At the DFT (PBEsol) level, CuAu-ordered In0.5Ga0.5P (space group P-4m2) shows a volume of 22.6 Å3/atom.
According to DFT (PBE), CoAg (space group P-6m2) has a volume of 14.6 Å3/atom.
At the DFT (PBE) level, Li2NbBiO6 (space group R-3) shows a volume of 11.6 Å3/atom.
According to SevenNet-0 (machine-learned potential), In-site Pb (Pb_In) in Sc2InN3 (space group P-3m1) (biaxial ε_∥ = +3% in (0001) ({111} in cubic indices), 1/4 substitution) has an energy of substitution of 1.90 eV.
Experimentally, SnSe (alpha phase, Pnma) has a band gap of 1.4 eV (few layers, film, 6 layers, 4.2 K, scanning tunneling spectroscopy). According to HSE06 hybrid DFT, an ultrathin sheet of α-SnSe (space group Pnma) (3-layer) (remark: doubtful) has a calculated bandgap energy of 1.26 eV.
According to r2SCAN meta-GGA, an ultrathin sheet of rhombohedral CrCl3 (space group R-3) (2-layer) has an ionization potential (IP) of 7.38 eV.
At the AM05 level, B substituting for C (site 1 of 7) in 21R-SiC (space group R3m) (14.3% B) (remark: doubtful) shows a total spin moment per cell of 0.083 μ_B and a highest spin moment of any atom of 0.030 μ_B.
According to DFT-LDA, the (100) surface of TiAl (space group P4/nmm) (8.4 Å film) has a mean density of states in a window of roughly ±0.2 eV centred on E_F of 1.003 states/eV per atom.
In experiments on BN (hexagonal (layered), P63/mmc), the smallest direct gap is 6.42 eV (film, 300 K, photocurrent excitation spectroscopy). At the DFT (PBE) level, the (110) facet of BN (space group F-43m) (t_film = 10.3 Å) shows a calculated E_g (direct) of 3.029 eV.
At the PBE0@PBE level, an ultrathin sheet of ordered In0.5Ga0.5Se (space group P3m1) (3-layer) shows a calculated E_g (direct) of 2.085 eV.
According to PET-MAD-S 1.6+D3(BJ) (machine-learned potential), SnZrS4 (space group P2/m) has a volume of 23.0 Å3/atom.
At the r2SCAN meta-GGA level, the (010) facet of ordered LiCl0.75Br0.25 (space group C2/m) (t_film = 9.1 Å) shows a conduction band minimum below the vacuum level of 1.19 eV.